Computed values

Calculations on tetragonal ordered Hf0.5Zr0.5O2 (#115) (at 4 GPa) with HSE06@PBE yield a calculated E_g of 6.27 eV.
With DFT (PBEsol), we obtain for trigonal ordered Sn0.3125Ge0.4375Si0.25 (#156) a calculated E_g of 0.00 eV.
With r2SCAN meta-GGA, we obtain for Cs2PdC2 (P-3m1) a calculated E_g of 1.80 eV.
Calculations on tetragonal MgO (#136) with DFT (PBE) yield a calculated E_g of 3.65 eV. In experiments on MgO (Fm-3m), the band gap is 7.8 eV (direct).
With HSE06 hybrid DFT, we obtain for layered perovskite Cs3Sb2Br9 (+1% [1-100] uniaxial strain) a calculated E_g of 2.59 eV. In experiments on unstrained Cs3Sb2Br9 (layered vacancy-ordered perovskite, P-3m1), the optical gap is 2.5 eV (powder, UV-vis reflectance).
With HSE06 hybrid DFT, we obtain for orthorhombic Li3AgAuCl5 (#44) a calculated E_g of 2.14 eV.
Calculations on MgTiO3 (P4mm) with GW (G0W0 from PBE) yield a calculated E_g of 4.46 eV. Measurements on MgTiO3 (geikielite, R-3) find a band gap of 3.7 eV.
With HSE06@PBE, we obtain for tetragonal LuTaO4 (#115) (at 12 GPa) a calculated E_g of 4.45 eV.
Calculations on hcp Ag (ε_biax = +1.2% in the (10-10) plane) with SCC-DFTB (tight binding) yield a calculated E_g of 0.00 eV. Measurements on unstrained Ag (Fm-3m) find a band gap of 0 eV (a metal, no gap).
Calculations on rhombohedral Bi2RuFeO6 (#146) (ε_biax = +1.6% in the (0001) plane) with DFT (PBE) yield a calculated E_g of 0.00 eV.
With SCAN, we obtain for monoclinic Cu2PbO2 (#15) (ε_biax = -1.5% in the (010) plane) a calculated E_g of 0.74 eV. Measurements on unstrained Cu2PbO2 (C2/c) find a band gap of 1.7 eV (powder, optical measurement).
Calculations on orthorhombic BN (#42) (ε_biax = +3% in the (010) plane) with GW (G0W0 from PBE) yield a calculated E_g of 4.70 eV. Measurements on unstrained BN (hexagonal, P63/mmc) find a band gap of 6.4 eV (approximate).
With HSE06 hybrid DFT, we obtain for Ga4AlAs5 (I-4) (-0.8% biaxial strain in the (001) plane) a calculated E_g of 1.63 eV. In the lab, Al0.2Ga0.8As (alloy, F-43m) shows a band gap of 1.76 eV (film, low temperature, -400 mV bias, photocurrent onset).
Calculations on rhombohedral Zn2HfSnO6 (#146) with HSE06@PBE yield a calculated E_g of 4.54 eV.
With GW (G0W0 from PBE), we obtain for orthorhombic ordered Ge0.5Si0.5O2 (#65) (+1.2% [001] uniaxial strain) a calculated E_g of 5.39 eV.
With GLLB-SC, we obtain for rhombohedral ordered ScAl0.5Ga0.5O3 (#146) a calculated E_g of 7.76 eV.